Calculated properties

DFT (PBEsol) run on orthorhombic tin(II) fluoride finished: cell length b = 5.231 Å, c lattice constant = 8.189 Å, calculated density = 5.061 g cm⁻³, average nearest-neighbour interatomic distance = 2.126 Å, minimum Sn–neighbor distance d_min = 2.121 Å [experiment: a = 4.989, b = 5.139, c = 8.478 Å (powder, diffraction, on the paper's own axes); SnF2 (monoclinic, C2/c): density = 4.85 g/cm³]
DFT (PBEsol) run on HfGeSi4O12 (C2), at 9 GPa finished: cell length b = 4.615 Å, c lattice constant = 10.75 Å, calculated density = 4.743 g cm⁻³, average nearest-neighbour interatomic distance = 1.652 Å, shortest center-to-vertex distance in the O coordination polyhedron = 1.611 Å, relative volume variation = -23.39 %
DFT (PBEsol) run on Mg2HfO4 (Imma) (remark: doubtful) finished: cell length b = 6.268 Å, ⟨d_NN⟩ (Hf site, 6-fold coordination) = 2.087 Å
DFT (PBEsol) run on InCu7O4 (P2/m) (remark: doubtful) finished: cell length b = 5.709 Å
DFT (PBEsol) run on MoGa4 (Immm, No. 71) finished: cell length b = 5.920 Å, c lattice constant = 7.394 Å, calculated density = 7.390 g cm⁻³, average nearest-neighbour interatomic distance = 2.441 Å
DFT (PBEsol) run on epsilon-bismuth trioxide finished: cell length b = 12.62 Å, c lattice constant = 5.583 Å, calculated density = 8.826 g cm⁻³, average nearest-neighbour interatomic distance = 2.122 Å [experiment: a = 4.955, b = 12.73, c = 5.585 Å (293 K, diffraction, on the paper's own axes); Bi2O3 (bismite, P21/c): density = 9 g/cm³]
DFT (PBE) run on CaHfPd4P4 (C2/m, No. 12), uniaxial strain ∥ [010]: -2% finished: cell length b = 3.931 Å
r2SCAN+rVV10 run on ordered Sn0.5Ge0.5Se0.25Te0.75 (Pm, No. 6), +0.5% equibiaxial strain in (001) finished: cell length b = 4.215 Å, c lattice constant = 11.84 Å, calculated density = 5.967 g cm⁻³, average nearest-neighbour interatomic distance = 2.726 Å, shortest center-to-vertex distance in the Se coordination polyhedron = 2.512 Å, d_max from Se to its first coordination shell = 2.798 Å